formula, space group, system, method, remark, ω_max(Γ) [cm⁻¹], expt.
Al1 Ga1 In2 N4, P-42m, -, GGA-PBEsol, without LO-TO splitting, 642, -
2H-SiC, P6_3mc, pressure: 6 GPa, PET-OMAD-S (machine-learned potential), without LO-TO splitting, 866, "SiC (3-layer polytype, F-43m) at ambient pressure: highest zone-centre phonon = 795 cm⁻¹ (Raman)"
C2 Si1 Ta1, R3m, -, GGA-PBEsol, without LO-TO splitting, 719, -
F2 Ti1, Fm-3m, -, PET-OMat-S (machine-learned potential), without LO-TO splitting, 326, -
Nb1 Si1 Zr1, P3m1, -, MACE-MPA-0 (machine-learned potential), without LO-TO splitting, 337, -
C2 Hf1 Nb1, P4/mmm, -, r²SCAN, without LO-TO splitting, 623, -
In1 N2 Sc1, P4/mmm, -3% isotropic strain within the (001) plane, GGA-PBEsol, without LO-TO splitting, 501, -
H1 Na1, Fm-3m, pressure: 12 GPa, GGA-PBE, without LO-TO splitting, 808, "H1 Na1 (Fm-3m) at ambient pressure: highest zone-centre phonon = 500.3 cm⁻¹ (powder, zone-centre TO phonon)"
Al1 As2 Ga1, P-4m2, in the unit cell of GaAlP2, GGA-PBEsol, without LO-TO splitting, 415, -
C1 Hf1 N1 Nb1, P4/mmm, -, r²SCAN, without LO-TO splitting, 576, -
Cd1 Y1, Pm-3m, -, PET-OMAD-S (machine-learned potential), without LO-TO splitting, 127, -
Al2 N3 Sc1, I-4m2, -, GGA-PBEsol, without LO-TO splitting, 745, -
B2 ZrRu, Pm-3m, -, r²SCAN, without LO-TO splitting, 188, -
N1 Zr1, P6_3/mmc, -, GGA-PBEsol, without LO-TO splitting, 642, -
rock-salt PbSe, Fm-3m, pressure: 4 GPa, GGA-PBE, without LO-TO splitting, 66, PbSe (Fm-3m) at ambient pressure: zone-centre TO phonon = 44 cm⁻¹ (300 K)
C1 Ru1 Ta1 W1, P-6m2, -, GGA-PBEsol, without LO-TO splitting, 693, -
Al3 Cu1 Pt1, P3m1, -, EAM (force field), doubtful: it relaxed to a cell whose proportions differ from the given one's by over 8%; without LO-TO splitting, 332, -
Mo1 N1 Ti1, R3m, -, PET-OMat-S (machine-learned potential), without LO-TO splitting, 563, -
Al1 B1 P2, P3m1, -, RPBE, without LO-TO splitting, 677, -
B1 CaSe, -, pressure: 1 GPa, GGA-PBEsol, without LO-TO splitting, 190, "CaSe (Fm-3m) at ambient pressure: highest zone-centre phonon = 168 cm⁻¹ (single crystal, infrared reflection)"
Ca1 Mg1 O2, R-3m, -, PET-OMAD-S (machine-learned potential), without LO-TO splitting, 512, -
Heusler TiCu2Al, -, pressure: 16 GPa, GGA-PBEsol, without LO-TO splitting, 343, -
V2CN, P-6m2, -, optB88-vdW, without LO-TO splitting, 684, -
C1 Mo1 Ti1, I4_1md, -, PET-OMat-S (machine-learned potential), without LO-TO splitting, 671, -